First-principles data

Cu2N2C2SO [Pm]
functional: rVV10
heat of formation: -0.10 eV/atom

tetragonal Ba-Pt-Cd compound BaPtCd<sub>3</sub> [I4mm]
functional: DFT (r2SCAN)
volume: 26.0 Å³ per atom

tetragonal V-Ni compound VNi<sub>5</sub> [P4/mmm]
functional: hybrid DFT (HSE06)
calculated band gap: 0.00 eV

monoclinic ordered Cd<sub>2</sub>Ta<sub>0.5</sub>Nb<sub>0.5</sub>N<sub>3</sub> [C2]
functional: HISS
remark: without LO-TO splitting
highest optical phonon frequency at Γ: 819 cm^-1

monoclinic Mg<sub>3</sub>Zn<sub>3</sub>S<sub>2</sub>Te<sub>4</sub> [Cm]
functional: vdW-DF2
heat of formation: -0.91 eV/atom

rhombohedral Sc<sub>2</sub>NO [R-3m]
functional: DFT (LDA)
average DOS within approximately ±0.2 eV of the Fermi level: 0.261 states/eV per atom
mean magnitude of the group velocity on the Fermi surface: 6.975 10⁵ m/s

hexagonal Pt-Cd compound Pt<sub>3</sub>Cd [P-6m2]
functional: HSEsol
calculated band gap: 0.00 eV

tetragonal Co-Al compound CoAl<sub>5</sub> [P4/mmm]
functional: r²SCAN+rVV10
out-of-plane (c-axis) ρλ product: 13.55 10⁻¹⁶ Ω m²

cubic magnesium yttrium oxide (MgY<sub>3</sub>O) [Pm-3m]
functional: vdW-DF3-opt2
average DOS within approximately ±0.2 eV of the Fermi level: 0.658 states/eV per atom
isotropic shear modulus μ (Hill approximation): 49.65 GPa
isotropic Young's modulus in the Voigt–Reuss–Hill (VRH) scheme: 121.4 GPa
c<sub>11</sub>: 132.4 GPa
c<sub>12</sub>: 42.96 GPa
c<sub>44</sub>: 53.22 GPa

tetragonal Al<sub>2</sub>PN [P-4m2]
functional: LAK
ΔE<sub>mix</sub> vs. F-43m AlP and F-43m AlN: 329.4 meV atom⁻¹

La2PtGe [Amm2]
functional: PET-OMat-S (machine-learned potential)
isotropic shear modulus μ (Hill approximation): 21.76 GPa
isotropic Young's modulus in the Voigt–Reuss–Hill (VRH) scheme: 59.00 GPa
ν<sub>VRH</sub>: 0.355
longitudinal acoustic velocity (polycrystalline average): 3.377 km s⁻¹
polycrystalline transverse sound velocity: 1.599 km s⁻¹
θ<sub>D</sub> from elastic constants: 179.4 K

monoclinic Na-Ni-Pd compound Na<sub>4</sub>Ni<sub>3</sub>Pd<sub>3</sub> [Cm]
functional: PBEsol+DMFT
largest persistent d-electron local moment in the paramagnet: 0.949 Bohr magnetons
highest instantaneous on-site magnetic moment of the d electrons: 1.045 Bohr magnetons

monoclinic Sr-Mg-Al-In compound Sr<sub>2</sub>MgAlIn<sub>2</sub> [Cm]
functional: DFT (r2SCAN)
ρ: 4.368 g/cm^3
⟨d<sub>NN</sub>⟩: 3.052 Å
lattice constant a: 11.74 Å
cell parameter along the b axis: 4.953 Å
unit-cell parameter c: 8.156 Å
lattice angle β of the conventional cell: 133.0 deg

TiGe3N4O2 [P1]
functional: DFT (PBEsol)
volume: 14.6 Å³ per atom

rhombohedral ordered Zn<sub>0.75</sub>Hg<sub>0.25</sub>Te [R3m]
functional: DFT (LDA)
calculated smallest valence-to-conduction band gap at the same k-point: 0.351 eV

cubic ordered CsSr<sub>0.5</sub>Ca<sub>0.5</sub>Cl<sub>3</sub> [Fm-3m]
functional: DFT (PBEsol)
remark: without LO-TO splitting
highest optical phonon frequency at Γ: 270 cm^-1

orthorhombic cadmium zinc selenide (CdZn<sub>2</sub>Se<sub>3</sub>) [Imm2], at 2 GPa
functional: DFT (r2SCAN)
volume: 23.8 Å³ per atom

monoclinic ordered HfGe<sub>0.5</sub>Si<sub>0.5</sub>O<sub>4</sub> [C2/m]
functional: SevenNet-0+D3(BJ) (machine-learned potential)
frequency of the lowest Γ-point optical mode (negative values denote imaginary frequencies): 75.00 cm^-1

zincblende HgTe
functional: Stillinger-Weber (force field)
volume: 33.7 Å³ per atom
experiment: volume = 33.50 Å³/atom (diffraction)

tetragonal Ca<sub>2</sub>ZnO<sub>2</sub>ClBr [I4mm]
functional: GAM
θ<sub>D</sub> from elastic constants: 296.2 K

orthorhombic ordered Cs<sub>0.25</sub>Rb<sub>0.75</sub>HPo [Imm2]
functional: DFT (PBEsol)
lattice constant a: 6.038 Å
cell parameter along the b axis: 12.79 Å
unit-cell parameter c: 10.37 Å
ρ: 5.099 g/cm^3
⟨d<sub>NN</sub>⟩: 2.374 Å

rhombohedral Al<sub>5</sub>Bi<sub>2</sub>As<sub>2</sub>Sb [R3m]
functional: hybrid DFT (HSE06)
electron effective mass m*: 0.08 m_e

tetragonal Rb<sub>2</sub>CdF<sub>2</sub>Cl<sub>2</sub> [I4/mmm]
functional: hybrid DFT (HSE06)
c<sub>13</sub>: 10.27 GPa
c<sub>33</sub>: 34.48 GPa
c<sub>44</sub>: 6.78 GPa
ν<sub>VRH</sub>: 0.286
longitudinal acoustic velocity (polycrystalline average): 3.282 km s⁻¹
polycrystalline transverse sound velocity: 1.798 km s⁻¹

La2Si2Te [R-3m]
functional: DFT (PBEsol)
resistivity–mean free path product in the basal plane: 12.90 10⁻¹⁶ Ω m²
out-of-plane (c-axis) ρλ product: 168.1 10⁻¹⁶ Ω m²
ν<sub>VRH</sub>: 0.310
longitudinal acoustic velocity (polycrystalline average): 4.341 km s⁻¹
polycrystalline transverse sound velocity: 2.276 km s⁻¹
θ<sub>D</sub> from elastic constants: 257.6 K